Simulation summary

According to r²SCAN+rVV10, Cu4CrSe5 in R3m has a volume of 19.1 Å³/atom. At the r²SCAN+rVV10 level, the yttrium sulfide Y3S5 in P21 shows a volume of 21.1 Å³/atom. At the r²SCAN+rVV10 level, Cu2TiO6Se in C2/c shows a volume of 12.3 Å³/atom. At the DFT (r2SCAN) level, AlF in P4/nmm shows a volume of 11.9 Å³/atom. According to DFT (r2SCAN), the barium bismuth telluride Ba4Bi2Te in I-42d has a volume of 42.9 Å³/atom. According to r²SCAN+rVV10, Ag2SeO3 in P21/c has a volume of 14.1 Å³/atom. In the lab, Ag2SeO3 (P21/c) shows a volume of 14.53 Å³/atom (diffraction). At the DFT (r2SCAN) level, the lithium lanthanum vanadium oxide Li3La2V4O12 in Cmmm shows a volume of 10.9 Å³/atom. At the r²SCAN+rVV10 level, the iron chromium telluride FeCrTe5 in P21/c shows a volume of 24.7 Å³/atom.